Simulation summary

Q: What does HISS give for hexagonal Zr-Cu-In compound ZrCuIn (space group P6₃/mmc, no. 194) (lattice fixed to that of ZrAuIn)?
A: The calculated band gap is 0.00 eV.

Q: What does SG4 give for cubic Sr-Ca-Pt-Zn compound SrCaPtZn (space group F4̄3m, no. 216) (remark: without LO-TO splitting)?
A: The highest phonon wavenumber at q = 0 (without LO–TO splitting) is 182 cm^-1.

Task: estimate the rVV10 result for monoclinic ordered GaSe₀.₂₅S₀.₇₅ (space group Cm, no. 8).
Answer: incompressibility 34 GPa

Task: estimate the ωB97X result for cubic ordered Ba₀.₇₅Sr₀.₂₅O (space group Pm3̄m, no. 221) ([110], [001] shear strain component = +1.5%).
Answer: calculated Eg^dir 8.380 eV

Q: What does DFT (PBEsol) give for cubic osmium palladium phosphide (OsPdP) (space group F4̄3m, no. 216)?
A: The frequency of the lowest Γ-point optical mode (negative values denote imaginary frequencies) is 218.2 cm^-1.

Q: What does DFT (PBEsol) give for Na4CdN2 (space group R-3m)?
A: The mean atomic volume is 17.3 Å³/atom.

Task: estimate the PET-OMat-S (machine-learned potential) result for tetragonal cesium lithium cadmium telluride (CsLiCdTe₂) (space group I4̄m2, no. 119).
Answer: mean atomic volume 35.3 Å³/atom

Task: estimate the DFT-LDA result for rock-salt ScN (space group Fm-3m) (+3% uniaxial strain along [111]).
Answer: mean atomic volume 11.1 Å³/atom
When unstrained ScN (Fm-3m) is measured, the volume is 11.46 Å³/atom (diffraction).

Task: estimate the MACE-MPA-0 (machine-learned potential) result for rhombohedral Ti-Mg compound Ti₃Mg₂ (space group R3̄m, no. 166) (-2.4% biaxial strain in (0001), no Poisson relaxation).
Answer: frequency of the lowest Γ-point optical mode (negative values denote imaginary frequencies) 132.2 cm^-1

Q: What does HSE06+BSE give for rhombohedral magnesium yttrium hafnium oxide (MgY₂HfO₆) (space group R3̄, no. 148)?
A: The lowest direct exciton binding energy is 0.551 eV, the energy of the lowest optically active exciton is 5.641 eV and the n_BSE(589 nm) is 2.083.

Q: What does BEEF-vdW give for orthorhombic Zn₂HgSeTe₂ (space group Imm2, no. 44) (uniaxial strain ε = -0.5% along [010])?
A: The E(ε) − E(0) is 0.122 meV/atom and the axial stress under uniaxial loading (tensile positive) is -0.248 GPa.

Task: estimate the HSE06 hybrid DFT result for tetragonal Lu-Rh-Ni compound Lu₃RhNi₂ (space group P4/mmm, no. 123) (lattice fixed to that of Sc₃RhNi₂).
Answer: density of states within about 0.2 eV of the Fermi energy 0.404 states/eV per atom

Q: What does PET-MAD-S 1.6 (machine-learned potential) give for cubic rubidium calcium zinc fluoride (Rb₂CaZnF₆) (space group Fm3̄m, no. 225)?
A: The incompressibility is 66 GPa.

Task: estimate the DFT (PBEsol) result for tetragonal HfGeAs (space group P4/nmm, no. 129).
Answer: formation energy -0.73 eV per atom

Q: What does SevenNet-l3i5 (machine-learned potential) give for tetragonal ZrCs₂Br₅I (space group I4mm, no. 107)?
A: The incompressibility is 9 GPa.

Task: estimate the r2SCAN+D3(BJ) result for CuAl4InO8 (space group R3m) (remark: without LO-TO splitting).
Answer: highest phonon wavenumber at q = 0 (without LO–TO splitting) 765 cm^-1

Task: estimate the MACE-MPA-0 (machine-learned potential) result for trigonal titanium tungsten carbide (Ti₅WC₃) (space group P3m1, no. 156).
Answer: frequency of the lowest Γ-point optical mode (negative values denote imaginary frequencies) 26.14 cm^-1

Q: What does DFT (PBEsol) give for HfZrN2 (space group R-3m)?
A: The formation energy is -1.91 eV per atom.

Q: What does HSE06 hybrid DFT give for tetragonal Mg₃BN₃ (space group P4/mmm, no. 123) (-3% biaxial strain in (001), no Poisson relaxation)?
A: The calculated Eg^dir is 1.715 eV.

Q: What does PET-OMAD-S (machine-learned potential) give for cubic Sc-Au-Zn-Al compound ScAuZnAl (space group F4̄3m, no. 216)?
A: The vL (polycrystal) is 4.109 km/s, the transverse wave speed cT in a polycrystalline solid is 1.837 km/s and the Debye characteristic temperature from elastic data is 242.1 K.

Task: estimate the r2SCAN meta-GGA result for Sr2CaWO6 (space group I4/m).
Answer: calculated density 5.896 g/cm^3, ⟨dNN⟩ 2.094 Å, a 5.769 Å, c lattice constant 8.381 Å and average bond length from Sr to its 12 closest atoms 2.933 Å

Task: estimate the r2SCAN+D3(BJ) result for trigonal zirconium platinum sulfide (ZrPt₃S₈) (space group P3̄m1, no. 164) (lattice fixed to that of Hf₃ZrS₈).
Answer: frequency of the lowest Γ-point optical mode (negative values denote imaginary frequencies) -94.88 cm^-1

Q: What does GW (G0W0@PBEsol) give for rhombohedral rubidium lanthanum selenide (RbLaSe₂) (space group R3̄m, no. 166)?
A: The calculated band gap is 3.44 eV.

Task: estimate the PET-MAD-S 1.6+D3(BJ) (machine-learned potential) result for RbAgCdTe2 (space group I-4m2).
Answer: Voigt–Reuss–Hill shear modulus 9.30 GPa, Hill Young's modulus EH 24.79 GPa, C11 49.21 GPa, C12 11.34 GPa, C13 15.42 GPa and C33 40.00 GPa